First-principles data

r2SCAN run on tantalum trichloride in C2/m finished: heat of formation = -1.4 eV atom⁻¹ [lab value: TaCl3 (phase not stated): formation enthalpy -130.5 kcal/mol (298 K)]
PBEsol run on defect chalcopyrite mercury gallium selenide finished: heat of formation = -0.5 eV atom⁻¹
PBE run on CsTbCdSe3 in Cmcm finished: heat of formation = -1.4 eV atom⁻¹
vdW-DF-cx run on mercury indium sulfide in Fd-3m finished: heat of formation = -0.5 eV atom⁻¹
vdW-DF-cx run on cubic zinc selenide finished: heat of formation = -0.7 eV atom⁻¹ [lab value: formation enthalpy -163.2 kJ/mol (zincblende, 300 K)]
PBEsol run on chalcopyrite copper aluminum disulfide finished: heat of formation = -0.8 eV atom⁻¹
HSE06 run on silver orthoperiodate in R-3c finished: heat of formation = -0.1 eV atom⁻¹
HSE06 run on B2 ScCu finished: heat of formation = -0.2 eV atom⁻¹
BEEF-vdW, with its ensemble's spread run on europium(III) fluoride in Pnma finished: heat of formation = -3.7 eV atom⁻¹ [lab value: formation enthalpy -1571 kJ/mol (298 K)]
rVV10 run on α-germanium selenide in Pnma finished: heat of formation = -0.3 eV atom⁻¹ [lab value: formation enthalpy -50.3 kJ/mol (298.15 K)]
revPBE run on lutetium monosilicide in Cmcm finished: heat of formation = -0.8 eV atom⁻¹
HSE06, corrected for spin-orbit coupling run on Zr5Pb3 in P63/mcm finished: heat of formation = -0.4 eV atom⁻¹ [lab value: formation enthalpy -404.8 kJ/mol (high-temperature direct synthesis calorimetry)]
r2SCAN run on L12 LaPd3 finished: heat of formation = -0.8 eV atom⁻¹
HSEsol run on potassium tetraborate in P-1 finished: heat of formation = -2.6 eV atom⁻¹ [lab value: K2B4O7 (phase not stated): formation enthalpy -796.9 kcal/mol (polycrystal, 298 K, solution calorimetry)]
vdW-DF2 run on Ba1 Hg1 Se2 in Pmc21 finished: heat of formation = -1.2 eV atom⁻¹
BEEF-vdW, with its ensemble's spread run on LaAu in Pnma finished: heat of formation = -0.8 eV atom⁻¹
PBE run on CaFeSi2O6 in C2/c finished: heat of formation = -2.5 eV atom⁻¹ [lab value: formation enthalpy -678.9 kcal/mol, or -2.944 eV/atom (hedenbergite)]
HSE06+D3 run on Ba2YbTaO6 in Fm-3m finished: heat of formation = -3.3 eV atom⁻¹
LDA run on silver tungstate in Pnn2 finished: heat of formation = -1.4 eV atom⁻¹ [lab value: Ag2WO4 (phase not stated): formation enthalpy -221.2 kcal/mol, or -1.37 eV/atom (298 K)]
optB88-vdW run on Ag2 Nb1 P2 S8 in Pnma finished: heat of formation = -0.4 eV atom⁻¹
PET-MAD (a learned potential that was trained on r²SCAN), at its own relaxed structure and not DFT's run on Fe2P-type Pt2Ge in P-62m finished: heat of formation = -0.4 eV atom⁻¹
BLYP run on As1 Ce1 Rh1 in Pnma finished: heat of formation = -1.1 eV atom⁻¹
RPBE run on tetraberyllium boride in P4/nmm finished: heat of formation = 0.0 eV atom⁻¹ [lab value: formation enthalpy -18.8 kcal/mol (298 K)]
vdW-DF3-opt2 run on Ge1 Li2 Zn1 in F-43m finished: heat of formation = -0.3 eV atom⁻¹